Calculated properties

We ran SOGGA on lanthanum scandate [P$\bar{6}$m2] and found that its volume is 18.2 Å³ per atom. In experiments on LaScO3 (Pnma), the volume is 13.31 Å³/atom (diffraction). When Ta$_2$Mo$_2$CN [Imm2] is calculated with optB88-vdW (remark: doubtful: it includes the strain energy of another functional's geometry), the formation energy is -0.51 eV per atom.